Simulation summary

r2SCAN predicts that MnCuSr₂O₃S [P4/nmm] has a net magnetic moment of 0.50 μB/atom.

r2SCAN predicts that Zn₄Ca₃Ge₄ [Immm] has an interband ε2 (3 eV) of 19 and an interband ε2 (5 eV) of 7.4.

r2SCAN predicts that BiAu₁₄Ag [P4/mmm] has an interband ε2 (3 eV) of 9.8 and an interband ε2 (5 eV) of 4.8.

r2SCAN predicts that Zr3PdAl3Ge2 [P-62m] has a unscreened plasma energy of free electrons of 2.59 eV, a least unscreened plasma energy over polarisations of 2.14 eV, a lowest plasmon of 17.21 eV, a sunlight absorbed by an opaque piece of 46 %, a daylight through a 10 nm film of 23 % and a width of hyperbolic range of 0.00 eV.

HSE06 gives tungsten disulfide [P-6m2] a calculated band gap of 1.68 eV. As measured, WS2 (P-6m2) has a band gap of 2.38 eV (film, 1 layer, 300 K, scanning tunnelling spectroscopy).

r2SCAN gives the 121Sb Mössbauer parameters of Li₅SbS₄ [Immm] an isomer shift against InSb (Sb) of -9.15 mm/s, a quadrupole coupling (Sb) of 1.26 mm/s, a field gradient Vzz (Sb) of 2.87 ×10²¹ V/m² and a field gradient's asymmetry (Sb) of 0.98.

r2SCAN+rVV10 predicts that Sr3YTe4 [Cmmm] has an absorption of a small sphere in water (400 to 700 nm) of 1.9 μm²/μm³ and an absorption of a small sphere in water (700 to 1350 nm) of 13 μm²/μm³.

r2SCAN predicts that CoIr4Al5 [P4/mmm] has a shear modulus of 133 GPa, a Young's modulus of 335 GPa, a Poisson ratio of 0.26, a density of 12.3 g/cm³, a hydrostatic bulk modulus of 233 GPa and a universal anisotropy index of 0.13.

r2SCAN predicts that Er2WO6 [P2/c] has a mean Bader charge (Er) of 2.25 e, a mean Bader charge (W) of 3.13 e and a mean Bader charge (O) of -1.27 e.

r2SCAN gives InRh₃Ge₂ [P6₃/mmc] an elastic constant (C11) of 271 GPa, an elastic constant (C12) of 132 GPa, an elastic constant (C13) of 138 GPa, an elastic constant (C33) of 155 GPa and an elastic constant (C44) of 70.4 GPa.

r2SCAN predicts that Ti₅B₂Se [I4/mcm] has a states at the Fermi level of 0.70 per eV per atom.

r2SCAN predicts that Ir₂MnV [Pmm2] has an electrons per atom (filled shells, V 3d) of 3.9, a band centre from the Fermi level (filled shells, V 3d) of -2.29 eV, an electrons per atom (filled shells, Mn 3d) of 5.6, a band centre from the Fermi level (filled shells, Mn 3d) of -3.18 eV, an electrons per atom (filled shells, Ir 5d) of 8.0 and a band centre from the Fermi level (filled shells, Ir 5d) of -3.62 eV.

r2SCAN predicts that Ir₃Te₂Se₆ [R-3] has an interband ε2 (3 eV) of 17 and an interband ε2 (5 eV) of 9.9.

r2SCAN gives Sc₆AuSe₅ [C2/m] a states at Fermi level with spin-orbit coupling of 0.33 per eV per atom.

r2SCAN gives PtMg₃Sc₃Si₂ [P-62m] a formation energy of -0.75 eV/atom.

r2SCAN gives Ca3GaAs3 [Pnma] a nearest neighbours (Ga–As) of 2.51 Å and a nearest neighbours (Ca–As) of 2.90 Å.

r2SCAN+rVV10 predicts that La5GaSe4 [I4/m] (remark: metallic, and in good metals electrons carry most of the heat) has a bulk over shear modulus of 1.84, a longitudinal sound speed of 4.35 km/s, a transverse sound speed of 2.44 km/s, a mean sound speed of 2.72 km/s, a Debye temperature of 264 K and a minimum lattice thermal conductivity of 0.55 W/(m K).

HSE06 gives VNa₂OF₄ [C2/c] a sizes of the largest moments within atomic spheres (V) of 0.73 μB and a sizes of the largest moments within atomic spheres (O) of 0.10 μB.

r2SCAN predicts that GaV₆Si [Pm-3] has a unscreened plasma energy of free electrons of 3.51 eV, a lowest plasmon of 19.69 eV, a sunlight absorbed by an opaque piece of 37 %, a daylight through a 10 nm film of 15 % and a mean interband ε2 from 800 to 2500 nm of 46.

r2SCAN+rVV10 shifted to the HSE06 gap predicts that Mo₃WSe₄S₄ [P3m1] has a refractive index at long wavelengths of 3.54, an electronic permittivity of 12.5, a refractive index at 589 nm of 4.51, a birefringence at long wavelengths of 0.770, a birefringence at 589 nm of 1.695 and an onset of direct absorption at 1 per μm of 1.85 eV.

r2SCAN gives Sc₃PtNa₃O₈ [R-3m] an electrons per atom (filled shells, Pt 5d) of 7.7, a band centre from the valence band top (filled shells, Pt 5d) of -3.45 eV, an electrons per atom (filled shells, Sc 3d) of 1.2, a band centre from the valence band top (filled shells, Sc 3d) of -3.12 eV, an electrons per atom (filled shells, O 2p) of 5.0 and a band centre from the valence band top (filled shells, O 2p) of -2.68 eV.

r2SCAN gives Mo₄TaSi₃ [I4/mcm] a states at the Fermi level of 0.59 per eV per atom.

r2SCAN predicts that C₁₂H₁₃Br₂N₃Pd [P-1] has a r2SCAN gap without the coupling of 2.67 eV.

r2SCAN gives MgGa2SnN4 [I-42m] a bulk over shear modulus of 1.94, a longitudinal sound speed of 7.02 km/s, a transverse sound speed of 3.88 km/s, a mean sound speed of 4.32 km/s, a Debye temperature of 553 K and a minimum lattice thermal conductivity of 1.5 W/(m K).

r2SCAN predicts that Sn₂UNa₃S₆ [C2/m] has a net magnetic moment of 0.00 μB/atom.

r2SCAN gives ZrTiSi2Se2 [P4mm] an elastic constant (C11) of 242 GPa, an elastic constant (C12) of 58.8 GPa, an elastic constant (C13) of 48.2 GPa, an elastic constant (C33) of 24.8 GPa, an elastic constant (C44) of 58.7 GPa and an elastic constant (C66) of 112 GPa.

r2SCAN gives Ba3Ag2Ga2 [C2/m] a mean Bader charge (Ba) of 1.16 e, a mean Bader charge (Ag) of -1.00 e and a mean Bader charge (Ga) of -0.73 e.

r2SCAN gives CsNpS₂O₈ [P2₁/c] a volume of 15.4 Å³/atom. When CsNpS2O8 (P21/c) is measured, the volume is 15.29 Å³/atom (296 K, diffraction).

r2SCAN+rVV10 gives Ag₄Ba₂GeSb₃ [P-4m2] a colour CIELAB (L*) of 67, a colour CIELAB (a*) of 1, a colour CIELAB (b*) of -5 and a colour CIELAB (C*) of 5.

r2SCAN gives PtSi3As2 [P1] an electrons per atom (filled shells, As 4p) of 3.6 and a band centre from the valence band top (filled shells, As 4p) of -3.91 eV.

r2SCAN+rVV10 gives Ni₂Te₃Se [C2/m] an interband ε2 (0.5 eV) of 65, an interband ε2 (0.75 eV) of 48, an interband ε2 (1 eV) of 42, an interband ε2 (1.25 eV) of 36, an interband ε2 (1.5 eV) of 31 and an interband ε2 (2 eV) of 22.

r2SCAN+U shifted to the HSE06 gap predicts that Fe11Ti5O24 [P1] has a refractive index at 589 nm (at 48° from b) of 1.90, a refractive index at 589 nm (at 55° from c) of 2.27 and a refractive index at 589 nm (at 38° from c) of 2.46.